Zr$_{2}$InN [#194], ε_[0001] = -1%, uniaxial
functional: CHGNet 0.3.0 (machine-learned potential)
V/N: 17.9 A^3/atom

Ti$_{3}$PtO [#221]
functional: HSE06
remark: doubtful
net spin moment: 0.18 μB/atom

TiPd3Si5 [Imm2]
functional: mBEEF
E$_{f}$: -0.30 eV per atom

C12H32N2O9 [C2]
functional: HSE03
calculated VBM–CBM gap: 6.37 eV

GeF$_{4}$ [#217]
functional: rev-vdW-DF2
remark: doubtful: two programs disagree under rev-vdW-DF2
V/N: 15.8 A^3/atom
measured: volume 16.50 Å³/atom (diffraction)

BaZrO$_{3}$ [#140]
functional: MACE-MPA-0+D3(BJ) (machine-learned potential)
V/N: 15.2 A^3/atom
measured: BaZrO3 (Pm-3m): volume 14.73 Å³/atom (diffraction)

Nb$_{4}$GaO$_{8}$ [#216]
functional: r2SCAN
V/N: 11.9 A^3/atom

ordered Cd$_{0.5}$Hg$_{0.5}$Se$_{0.25}$Te$_{0.75}$ [#1]
functional: r2SCAN
D$_{calc}$: 6.666 g/cm3
mean nearest-neighbour distance: 2.755 Å
unit-cell edge length a: 9.142 Å
length of lattice vector b: 9.147 Å
lattice parameter c: 9.150 Å